DFT results

## Ge
GFN1-xTB (tight binding) results
average volume per atom: 24 Å3/atom
measured: volume 22.64 Å³/atom (298 K, diffraction)